Computed values

fluorite-type lanthanum dihydride, -1% biaxial strain parallel to (001) / r²SCAN / room-temperature resistivity: 21.1 μΩ cm [measured: unstrained LaH2 (Fm-3m): resistivity 30 μΩ cm (295 K)]
CsCl-type HfRu / r²SCAN / room-temperature resistivity: 5.5 μΩ cm
HfV2NbN4 [P-6m2] / GGA-PBEsol (remark: doubtful) / room-temperature resistivity: 27.2 μΩ cm
rock-salt HfC [Fm-3m], at 4 GPa / GGA-PBEsol / room-temperature resistivity: 12.8 μΩ cm [measured: HfC (rock salt, Fm-3m) at ambient pressure: resistivity 45 μΩ cm]